formula  symmetry  system  theory  remark  result  experimental value
monoclinic B₂NP  Cm  +2.4% uniaxial deformation along [001], cell otherwise fixed  SevenNet-0+D3(BJ) (machine-learned potential)  -  strain-induced change in total energy 5.792 meV atom⁻¹; uniaxial tensile stress (negative in compression) 8.438 GPa  -
CdCl2-type I₂Ni  -  -  rev-vdW-DF2  not the ground state  largest single-site spin moment (m_max) 1.186 μ_B  ordered moment = 1.6 μB (for Ni, 4.2 K, neutron diffraction)
orthorhombic ordered Ge₀.₁₂₅Si₀.₈₇₅  Pmm2  [100], [010] shear strain component = +3%  HSE  -  calculated smallest direct gap 1.170 eV  -
KSbO3  R-3  +4.5% shear strain between [0001] and [11-20]  GGA-PBE  -  average nearest-neighbor distance 2.135 angstrom; minimum distance from Sb to its nearest neighbors 2.026 angstrom; first-shell Sb bond distance (max.) 2.054 angstrom  -
MgBrI  P3m1  -  PBE+D3(BJ)  -  lowest Γ-point phonon frequency excluding acoustic modes (imaginary reported as negative) 78.42 cm⁻¹  -
rhombohedral bismuth ruthenium lanthanum oxide Bi₂RuLaO₆  R3  -  GGA-PBEsol  -  volumetric mass density 8.456 g/cc; average nearest-neighbor distance 2.138 angstrom; unit cell dimension a 5.887 angstrom; unit-cell parameter c 14.80 angstrom; avg. NN distance at the La site (6 neighbors) 2.384 angstrom  -
BiGeSbTe₄  -  2D slab, -1% in-plane biaxial strain  GGA-PBE  doubtful  E_vac − E_CBM 4.17 eV  -
YTaO4  P-4m2  at 6 GPa  GGA-PBE  -  hole eff. mass (directional harmonic avg.) 1.299 m_0  -
P2O2S  I4/mmm  -  LDA  doubtful  mean density of states in a window of roughly ±0.2 eV centred on EF 0.058 states/eV per atom  -
B1 ErS  -  +2.4% [001] uniaxial strain  MACE-MPA-0 (machine-learned potential)  not the ground state  average volume per atom 20.7 Å³ per atom  unstrained ErS (Fm-3m): volume = 20.15 Å³/atom (diffraction)
trigonal SSeSn  P3m1  -  LDA  -  average volume per atom 23.2 Å³ per atom  -
rock-salt GeSe  -  -  rev-vdW-DF2  -  unit cell dimension a 5.639 angstrom; volumetric mass density 5.617 g/cc; average nearest-neighbor distance 2.819 angstrom; shortest interatomic distance involving Ge 2.819 angstrom  a = 5.73 Å (high-temperature cubic B1); GeSe (orthorhombic, Pnma): density = 5.52 g/cm³
monoclinic tantalum lead sulfide Ta₂PbS₆  C2/m  -  rev-vdW-DF2  -  calculated electronic band gap 0.00 eV  -
epsilon-H₂Ti  -  under biaxial strain of -1.6% in the (001) plane  r²SCAN  -  lowest Γ-point phonon frequency excluding acoustic modes (imaginary reported as negative) 1108 cm⁻¹  -
monoclinic yttrium scandium nitride YSc₅N₆  P2/m  -  MS2  -  calculated electronic band gap 0.21 eV  -
trigonal CSeSn₂Te₅  P3m1  -  optB88-vdW  -  average volume per atom 30.1 Å³ per atom  -
hexagonal lanthanum chromium germanide LaCrGe₃  P6₃/mmc  under biaxial strain of -1% in the (0001) plane  LDA  -  mean density of states in a window of roughly ±0.2 eV centred on EF 0.377 states/eV per atom; spin polarization near the Fermi level -53.46 %; largest single-site spin moment (m_max) 1.221 μ_B  unstrained LaCrGe3 (hexagonal BaNiO3-type, P63/mmc): ordered moment = 1.25 μB (for Cr)
tetragonal ordered In₀.₅Al₀.₅P  P4̄m2  -3% [001] uniaxial strain  GGA-PBE  -  calculated smallest direct gap 1.687 eV  In0.5Al0.5P (zincblende random alloy, F-43m): smallest direct gap = 2.6 eV (film, low-temperature optical absorption)
trigonal indium gallium aluminum nitride In₂Ga₃AlN₆  P3m1  -  GGA-PBE  -  unit cell dimension a 3.319 angstrom; unit-cell parameter c 16.31 angstrom; volumetric mass density 5.868 g/cc; average nearest-neighbor distance 1.980 angstrom; minimum distance from N to its nearest neighbors 1.897 angstrom; first-shell N bond distance (max.) 2.200 angstrom  -
hexagonal strontium europium zinc silicide Sr₂Eu₂Zn₃Si₅  P6̄m2  -  PBE+U  -  largest single-site spin moment (m_max) 6.730 μ_B  -
hexagonal intermetallic Zr₂Co₃Ga  P6₃/mmc  -  GGA-PBE  -  unit cell dimension a 5.075 angstrom; unit-cell parameter c 7.748 angstrom  -
orthorhombic copper indium tin oxide CuInSnO₄  Pmc2₁  at 5 gigapascals  r²SCAN  -  average volume per atom 11.6 Å³ per atom  -
rock-salt BrK  -  -  PET-OMat-S (machine-learned potential)  -  average volume per atom 37.8 Å³ per atom  volume = 35.94 Å³/atom (diffraction)
hexagonal gallium vanadium phosphide Ga₃V₃P₈  P6̄  -  GGA-PBEsol  -  E_f -0.02 eV/atom  -